First-principles data

crystal  symmetry  case  method  remark  maximum zone-center phonon frequency (no LO-TO splitting) [1/cm]  experiment
NaSe (disodium diselenide)  #194  -  PBEsol  without LO-TO splitting  243  -
W₂GeSi₃  #8  -  MACE-MPA-0 (machine-learned potential)  without LO-TO splitting  381  -
CaIn₂O₄ (calcium indium oxide)  #227  (001) plane strained biaxially by -3.6%  r2SCAN  without LO-TO splitting  611  -
WGe  #198  -1.5% axial strain in the [111] direction  PBEsol  without LO-TO splitting  306  -
CaAg2SnSe4  I-4  -  PBEsol  without LO-TO splitting  222  -
YSi₂ (yttrium disilicide)  #191  -  PET-OMat-S (machine-learned potential)  without LO-TO splitting  374  -
Nb₅Mo₃  #123  (100) plane strained biaxially by -2%  r2SCAN  without LO-TO splitting  262  -
MgP₂  #33  -  PET-OMAD-S (machine-learned potential)  without LO-TO splitting  455  -
SnBr₂I₂  #15  under 1.5 GPa pressure  HSE06+D3(BJ)  without LO-TO splitting  273  -
LiYCl₄  #12  +2% axial strain in the [010] direction  PET-OMat-S+D3(BJ) (machine-learned potential)  without LO-TO splitting  307  -
Cd₂GaPN₄  #31  constrained to the Cd₂InPN₄ lattice  PET-OMat-S (machine-learned potential)  without LO-TO splitting  804  -
AuCu5Al2  I4/mmm  -  MACE-MPA-0 (machine-learned potential)  without LO-TO splitting  296  -
BaVNiP₂  #119  (110) plane strained biaxially by -0.8%  PBEsol  without LO-TO splitting  424  -
CoC₂N₂S₂  #12  under 2 GPa pressure  r²SCAN+rVV10  without LO-TO splitting  2182  -
LaPd₂Si  #166  -  PBEsol  without LO-TO splitting  308  -
SrRu₂O₆  #162  [11̄00]–[0001] shear strain: +1.5%  PBEsol  without LO-TO splitting  653  unstrained SrRu2O6 (layered hexagonal, Ru honeycomb, P-31m): highest zone-centre phonon 632.5 cm⁻¹ (powder, 300 K, polarized Raman)
Ti2GeAsTe2  P-4m2  on the lattice of Ti2SiAsTe2  HSE06+D3(BJ)  without LO-TO splitting  333  -
Sc₅Nb₂O₁₂  #12  -  PBEsol  without LO-TO splitting  774  -
NbCoSi  #216  +4.5% [111] uniaxial strain, lateral dimensions fixed  PBEsol  without LO-TO splitting  322  -
wolframite-type nickel(II) molybdate  -  +2.4% [100] uniaxial strain, lateral dimensions fixed  r2SCAN  not the ground state; without LO-TO splitting  825  unstrained NiMoO4 (P2/c): highest zone-centre phonon 852 cm⁻¹ (polycrystal, 295 K, Raman spectroscopy)
MgCd₃S₄  #215  (001) plane strained biaxially by -2.4%  r2SCAN  without LO-TO splitting  346  -
Cu₂HgSnS₄  #121  (001) plane strained biaxially by +0.75%  MACE-MPA-0 (machine-learned potential)  without LO-TO splitting  313  -
Cs₂Cd₂SSe₂  #12  (100) plane strained biaxially by +1%  PBEsol  without LO-TO splitting  333  -
Na₂SnO₃ (disodium tin trioxide)  #15  -  r²SCAN+D3(BJ)  without LO-TO splitting  700  -